formula & symmetry & case & theory & cell volume per atom [Å3/atom] & lab value \\
\hline
Mg2VO3 & P-3m1 & - & r2SCAN+U+rVV10 & 9.5 & - \\
Mn3GeO6 & R3 & - & r2SCAN & 10.2 & - \\
rhombohedral PrUN$_2$ & R$\bar{3}$m & - & r2SCAN & 16.0 & - \\
monoclinic SrMoF$_6$ & C2/m & - & r2SCAN+U & 20.3 & - \\
rhombohedral Ca$_4$PtO$_6$ & R$\bar{3}$c & - & r2SCAN & 12.8 & volume 12.87 Å³/atom (296 K, diffraction) \\
rhombohedral SrZr(BO$_3$)$_2$ & R$\bar{3}$ & - & r2SCAN & 12.2 & - \\
BaGa(BO3)F2 & P63/m & - & r2SCAN & 12.4 & volume 12.54 Å³/atom (diffraction) \\
orthorhombic SrLa$_2$Al$_2$O$_7$ & Cmmm & - & HSE06 & 11.8 & - \\
Ni2SnSi & Pbcm & - & r2SCAN & 14.4 & - \\
Magnéli phase V$_6$O$_{11}$ & - & - & r2SCAN+U & 10.1 & volume 10.00 Å³/atom (diffraction) \\
hexagonal PaPt$_2$Al & P6$_3$/mmc & - & r2SCAN & 18.9 & - \\
orthorhombic calcium magnesium silicide & Pnma & - & r2SCAN & 22.8 & volume 22.68 Å³/atom (100 K, diffraction) \\
Sr2(CN2)Cl2 & C2/m & - & r2SCAN & 21.2 & volume 20.98 Å³/atom (diffraction) \\
monoclinic Fe$_6$Al$_5$Ge & P2/m & - & r2SCAN & 12.8 & - \\
Ga2SnTe & I-42d & - & r2SCAN & 29.9 & - \\
hexagonal Ir$_3$Si$_2$ & P$\bar{6}$m2 & - & r2SCAN & 15.0 & - \\
tetragonal Mg$_2$TeS & I$\bar{4}$2d & - & r2SCAN+rVV10 & 27.4 & - \\
γ-CuMoO4 & P-1 & - & r2SCAN+U & 12.8 & volume 12.68 Å³/atom (diffraction) \\
monoclinic Ti$_5$MoN$_6$ & C2/m & - & r2SCAN & 9.6 & - \\
tetragonal Zr$_4$TiN$_5$ & I4/m & - & r2SCAN & 11.6 & - \\
Mg3BN3 & P63/mmc & - & r2SCANh & 12.3 & volume 12.46 Å³/atom (diffraction) \\
tetragonal Mn$_4$Al$_3$ & I4/mmm & ISPIN = 1 & r2SCAN & 11.8 & - \\
tetragonal Ir$_2$HfIn & I4/mmm & - & r2SCAN & 16.8 & - \\
CaZn10Al2 & Fmmm & - & r2SCAN & 15.8 & - \\
monoclinic Y$_4$Co$_4$Ga & C2/m & - & r2SCAN & 19.6 & - \\
triclinic CaAsP$_2$ & P$\bar{1}$ & - & r2SCAN & 21.3 & - \\
hexagonal LaNiCd & P$\bar{6}$2m & - & r2SCAN & 22.0 & - \\
AgZnGaS3 & Cm & - & r2SCAN+rVV10 & 20.6 & - \\
monoclinic Ho$_5$Re$_2$O$_{12}$ & C2/m & - & r2SCAN & 12.8 & volume 13.07 Å³/atom (diffraction) \\
fresnoite-type K$_2$V$_3$O$_8$ & - & - & r2SCAN+U & 16.0 & - \\
Cd3TeS2 & Fdd2 & - & HSE06 & 28.4 & - \\
Ti4As3 & I-43d & - & r2SCAN & 16.1 & - \\